PET-MAD-S 1.6+D3(BJ) (machine-learned potential) run on rhombohedral CsClF6 (R-3) finished: volume = 16.5 Å³/atom
revTPSS run on tetragonal AlKSe2 (I4/mcm), -2.4% (001) biaxial strain finished: volume = 25.0 Å³/atom
DFT-PBEsol run on trigonal Al2In (P-3m1) finished: volume = 19.5 Å³/atom
BEEF-vdW run on rutile VO2 (P42/mnm), spins parallel finished: volume = 10.1 Å³/atom; vs expt.: VO2 (P42/mnm): volume = 9.77 Å³/atom (diffraction)
optB88-vdW run on rhombohedral Hf2LaNaO6 (R3) finished: volume = 13.5 Å³/atom
MACE-MPA-0+D3(BJ) (machine-learned potential) run on 4H-SnS2, -2% uniaxial deformation along [11-20] finished: volume = 22.0 Å³/atom
HSE03 run on rhombohedral Ga3ZnFe4 (R-3m) finished: volume = 13.7 Å³/atom
rSCAN run on Ti2ZnGa (P4/mmm), +1.2% biaxial strain in the (001) plane finished: volume = 15.4 Å³/atom
DFT-PBEsol run on Zr3IrCoNiAl3 (P-62c) finished: volume = 16.0 Å³/atom
DFT (r2SCAN) run on orthorhombic Zn3Ni2CoIr3Y6 (Imm2), -2.25% uniaxial deformation along [001] finished: volume = 19.0 Å³/atom
DFT-PBEsol run on V5Ru2Fe (I4/mmm), -1% uniaxial strain along [001] finished: volume = 12.5 Å³/atom
SevenNet-0 (machine-learned potential) run on tetragonal Pd12Hf2TiSc (I4/mmm) finished: volume = 15.9 Å³/atom